Simulation summary

We ran CHGNet 0.3.0 (machine-learned potential) on Mn$_2$NiO$_3$ [P$\bar{3}$m1] (-0.8% uniaxial strain parallel to [0001]) and found that its volume is 10.7 Å³ per atom.

We ran rev-vdW-DF2 on NbW$_2$MoS$_8$ [Pmm2] and found that its volume is 18.2 Å³ per atom.

We ran PET-OMAD-S (machine-learned potential) on ScGaN2 [P3m1] (+1% biaxial strain in the (11-20) plane) and found that its volume is 12.9 Å³ per atom.

When cubic SrVO$_3$ [Pm$\bar{3}$m] is calculated with PBE, the volume is 11.5 Å³ per atom. In the lab, SrVO3 (Pm-3m) shows a volume of 11.32 Å³/atom (diffraction).